Computed values

| Compound | Symmetry | Theory | Atomic volume [Å³/atom] | measured |
|---|---|---|---|---|
| Ca2CrN3 | C2/c | r²SCAN | 13.6 | Ca2CrN3 (P-1): volume = 13.78 Å³/atom (173 K, diffraction) |